First-principles data

lithium disilicate (Li2Si2O5) (Ccc2, No. 37) / DFT (r2SCAN) / shear modulus 53 GPa / Young's modulus 130 GPa [measured: Young's modulus = 122 GPa (polycrystal, 295 K, ultrasonic resonance); Li2Si2O5 (amorphous): shear modulus = 30 GPa]